Calculated properties

tetragonal Li2SiN2 in I4/mmm, same cell size and shape as Li2CN2 by GW (G₀W₀@PBE) -> calculated bandgap energy 1.73 eV
trigonal BeZn2S3 in P3m1, (10-10) plane strained biaxially by +2% by PBEsol -> calculated bandgap energy 2.47 eV
Föppl-structure LiO by HSE06@PBE -> calculated bandgap energy 4.42 eV [experimental value: optical gap = 3.0 eV (powder, 295 K, UV/Vis diffuse reflectance)]
rhombohedral ZrV2B6 in R-3m by PBEsol -> calculated bandgap energy 0.00 eV
orthorhombic Al3PSb2 in Imm2, same cell size and shape as Ga3PSb2 by LDA -> calculated bandgap energy 0.74 eV
Ti2Ag in I4/mmm, +1.5% biaxial strain in the (001) plane by PBEsol -> calculated bandgap energy 0.00 eV
ceria (CeO2) in Fm-3m by PBE0 -> calculated bandgap energy 4.35 eV [experimental value: band gap = 3.2 eV (cubic)]
trigonal RuMoCSi in P3m1 by PBEsol -> calculated bandgap energy 0.00 eV
tetragonal Cd2MgS3 in I-4m2 by PBEsol+D3 -> calculated bandgap energy 1.88 eV
rock-salt PbTe in Fm-3m by HSE06 -> calculated bandgap energy 1.16 eV [experimental value: band gap = 0.29 eV (NaCl type, at L)]
B1 KF by GW (G₀W₀@PBE) -> calculated bandgap energy 9.82 eV [experimental value: band gap = 10.8 eV (rock salt, mostly low-temperature values)]
tetragonal ordered Sc0.5Al0.5N in P4/nmm by PBEsol -> calculated bandgap energy 0.15 eV
cristobalite-type BPO4 in I-4 by PBE -> calculated bandgap energy 7.26 eV
3C-SiC in F-43m by HSE06 -> calculated bandgap energy 2.26 eV [experimental value: band gap = 2.4 eV (3C, 300 K)]
cubic LiI in Fm-3m by rSCAN -> calculated bandgap energy 4.96 eV [experimental value: band gap = 6.1 eV (NaCl structure)]
Y2AlN3 in P-3m1 by HSE06 -> calculated bandgap energy 1.44 eV